Benchmark for LiMnPO4 (Pnma)

Curie-Weiss temperature. Calculations give -55 K with r2SCAN+U. Experiment gives -65 K (give or take 5, from the magnetic susceptibility, on a single crystal).